Calculated properties

Crystal, Space group, Case, Functional, Remark, Result, experimental value
Ga2SSe3Tl2, Fmm2, -, LDA, -, calculated band gap 0.41 eV, -
MnCoGe, P63/mmc, -, LDA, -, density of states within about 0.2 eV of the Fermi level 0.787 states/eV per atom; spin polarisation near the Fermi level -15.05 %; largest spin moment on one atom 2.171 μB, "ordered moment = 2.4 μB (hexagonal Ni2In-type, for Mn, NMR)"
Co6Hf4InMg3, Pm, -, HSE06, -, formation energy 0.15 eV/atom, -
Hf4MnCu, P4/mmm, +1% uniaxial strain along [100], AM05, -, density of states within about 0.2 eV of the Fermi level 1.283 states/eV per atom; spin polarisation near the Fermi level -20.74 %; largest spin moment on one atom 0.398 μB, -
Cu2HfSSe2, C2/m, -1.2% uniaxial strain along [010], MACE-MPA-0 (machine-learned potential), -, "energy relative to the unstrained cell 0.793 meV/atom; uniaxial stress, positive in tension -1.021 GPa", -
LaSi2, I41/amd, on the lattice of CmSi2, r2SCAN, without LO-TO splitting, highest zone-center phonon 432 cm-1, -
Mg3MnO4, Pmmm, -, LDA, -, orbital moment of the most magnetic element 0.002 μB; Poisson's ratio (Hill average) 0.242; longitudinal speed of sound in a polycrystal 8.629 km/s; transverse speed of sound in a polycrystal 5.035 km/s; elastic Debye temperature 790.5 K, -
CoH6K2Ni, P-3m1, -, r2SCAN+rVV10, -, density of states within about 0.2 eV of the Fermi level 0.257 states/eV per atom; spin polarisation near the Fermi level -100 %; largest spin moment on one atom 0.859 μB, -
PbNb2O6, Pmma, on the lattice of BaNb2O6, PBEsol, -, median energy of the optical transitions 5.195 eV, -
MoS4Se2Ta2, P-6m2, "under biaxial strain of +3% in the (0001) plane, other dimensions fixed", rev-vdW-DF2, -, reflectance at 589 nm 35.67 %; refractive index at 589 nm 3.822; extinction coefficient at 589 nm 0.715; refractive index at 193 nm 2.069; extinction coefficient at 193 nm 1.941, -
Al2FeInRh4, P4/mmm, -, r2SCAN, not the ground state, elastic constant C13 166.5 GPa; elastic constant C33 267.8 GPa; elastic constant C44 105.4 GPa; largest spin moment on one atom 3.483 μB; Poisson's ratio (Hill average) 0.324; longitudinal speed of sound in a polycrystal 5.755 km/s, -
Ag2Si2Y, I4/mmm, -, PET-OMAD-S (machine-learned potential), -, elastic constant C44 53.10 GPa; Poisson's ratio (Hill average) 0.302; longitudinal speed of sound in a polycrystal 5.023 km/s; transverse speed of sound in a polycrystal 2.673 km/s; elastic Debye temperature 340.3 K, -
C18H4F4N4S4, P-1, at 2 GPa, mTASK, -, calculated band gap 1.50 eV, -
Au6LiV, P4/mmm, -, MACE-MPA-0 (machine-learned potential), -, bulk modulus 106 GPa, -
TiWCo9Cu, R3m, +1.5% uniaxial strain along [1-100], r2SCAN, doubtful, magnetic moment 0.86 μB/atom, -
HgSeTe3Zn3, Amm2, -, Stillinger-Weber (force field), -, lowest optical phonon at the zone centre (negative if imaginary) 54.45 cm⁻¹, -